DFT results

defect stannite HgIn2Te4 / rVV10 / computed lowest direct bandgap: 0.17 eV; vs lab value: band gap 0.9 eV (defect stannite, single crystal, 300 K, direct, E perpendicular to c, electroreflectance)
orthorhombic CsYZnSe3 [Cmcm] / PBE+D3 / computed lowest direct bandgap: 2.14 eV; vs lab value: optical gap 2.29 eV (orthorhombic, (001) face)
Ca2ZnSi2O7 [P-421m] / HSEsol / computed lowest direct bandgap: 6.21 eV
orthorhombic SiP, lattice parameters and atomic positions from r2SCAN+rVV10 / HLE17 / computed lowest direct bandgap: 2.04 eV; vs lab value: band gap 1.71 eV
chalcostibite CuSbS2 [Pnma], lattice parameters and atomic positions from r2SCAN+rVV10 / DD-RSH-CAM with spin-orbit coupling / computed lowest direct bandgap: 1.79 eV; vs lab value: smallest direct gap 1.41 eV (orthorhombic chalcostibite, powder, UV-VIS-NIR diffuse reflectance)
cubic Bi12GeO20 [I23] / GGA-PBEsol / computed lowest direct bandgap: 2.70 eV
tetragonal BeSO4 [I-4] / rVV10 / computed lowest direct bandgap: 6.88 eV
rock-salt KBr, lattice parameters and atomic positions from r2SCAN+rVV10 / evGW0 / computed lowest direct bandgap: 7.90 eV; vs lab value: band gap 7.4 eV (rock salt, mostly low-temperature values)
zircon-type ScPO4 [I41/amd] / r2SCAN0 / computed lowest direct bandgap: 8.22 eV
monoclinic Ba3Ta2Se9 [P21/c] / B3LYP (remark: it relaxed far from the starting structure) / computed lowest direct bandgap: 2.87 eV; vs lab value: band gap 1.6 eV (monoclinic Ba3TM2Se9 type, powder, 298 K, UV-vis diffuse reflectance)
rhombohedral ReCl3 [R-3m] / B3LYP (remark: it relaxed far from the starting structure) / computed lowest direct bandgap: 2.31 eV
γ-CuCl / r2SCANh / computed lowest direct bandgap: 1.90 eV; vs lab value: band gap 3.4 eV (sphalerite, 4.2 K, direct)